* Hf2SnN MAX phase (P63/mmc): DFT-HSE06 computed band gap 0.0 eV
* Zn2PN3 (Cmc2_1, orthorhombic): DD-r2SCANH with spin-orbit coupling computed band gap 4.8 eV; vs measured: band gap 3.8 eV (powder, 295 K, diffuse reflectance)
* Ti3Sn2O10 (P42/mnm): DFT-HSE06 computed band gap 3.5 eV
* SnZrO4 (Cmmm, orthorhombic): DD-r2SCANH with spin-orbit coupling computed band gap 5.0 eV
* Ag2CdGeTeSe3 (Cm): DFT-HSE06 computed band gap 0.7 eV
* WSr3N4 (C2/c, monoclinic): DFT-HSE06 computed band gap 3.1 eV
* Rh4Mo3 (P2_1/m, monoclinic): DFT-r2SCAN computed band gap 0.0 eV
* Ga2Ti6O (P-3m1, trigonal): DFT-r2SCAN computed band gap 0.0 eV
* Sn2MgO3 (Pnma, orthorhombic): HSEsol computed band gap 1.5 eV
* BeCu2GeTe4 (I-42m, tetragonal): DFT-HSE06 (remark: without spin-orbit coupling) computed band gap 0.2 eV
* CoLaGe3 (I4mm, tetragonal): r2SCAN+rVV10 computed band gap 0.0 eV; vs measured: band gap 0 eV (a metal, no gap)
* Ga2Pt3Ca (P6/mmm, hexagonal): DFT-r2SCAN computed band gap 0.0 eV
* Zn4Ti (R-3m, rhombohedral): r2SCAN+rVV10 computed band gap 0.0 eV
* HgAg2SiTeSe3 (Cm, monoclinic): DFT-HSE06 computed band gap 0.8 eV
* Sb2O6Se (C2/c, monoclinic): DFT-HSE06 computed band gap 3.9 eV
* Sn3Li4S8 (R-3m, rhombohedral): DFT-HSE06 computed band gap 1.9 eV